First-principles data

Crystal & Symmetry & Case & Method & Volume [Å³ per atom] & measured \\
\hline
Zr2AgAuIn4 & Amm2 & - & SOGGA & 20.0 & - \\
rhombohedral Pd$_{3}$Si$_{4}$ & #166 & -1.2% isotropic strain within the (0001) plane & r²SCAN & 15.6 & - \\
tetragonal Ag$_{5}$Li$_{4}$ & #139 & - & PBEsol & 17.1 & - \\
tetragonal Zr$_{4}$Mn$_{2}$Ir$_{4}$NiPtAl$_{4}$ & #121 & - & r²SCAN & 15.3 & - \\
Ga2Al2BAs5 & R3m & - & PBEsol & 21.0 & - \\
monoclinic Sc$_{3}$BiTe$_{5}$Se & #11 & - & PBEsol & 28.7 & - \\
cubic Sr$_{2}$CuSb & #225 & - & r²SCAN & 30.2 & - \\
trigonal Ca$_{3}$Sc$_{3}$Sn$_{2}$TaO$_{14}$ & #150 & pressure: 3 GPa & PBEsol & 13.5 & - \\
Ag2Cu2AlInGa2Se4Te4 & C2, No. 5 & - & r²SCAN & 26.8 & - \\
tetragonal Ta$_{8}$N & #136 & - & HISS & 16.6 & - \\
rock-salt tantalum monocarbide & - & - & BLYP & 11.6 & volume = 11.04 Å³/atom (diffraction) \\
hexagonal Y$_{2}$SnC & #194 & ε_[11-20] = -3.6%, uniaxial & r²SCAN & 22.0 & - \\
trigonal Hf$_{3}$TiC$_{2}$S$_{2}$ & #164 & +1.2% isotropic strain within the (0001) plane & PBEsol & 14.1 & - \\
rhombohedral Co$_{2}$Cu$_{5}$Al & #166 & ε_[0001] = +0.75%, uniaxial & EAM (force field) & 12.2 & - \\
monoclinic Ga$_{2}$Al$_{2}$NP$_{3}$ & #8 & +2% isotropic strain within the (100) plane & PET-OMat-S (machine-learned potential) & 18.4 & - \\
tetragonal LaAgSe & #129 & - & r²SCAN & 28.8 & - \\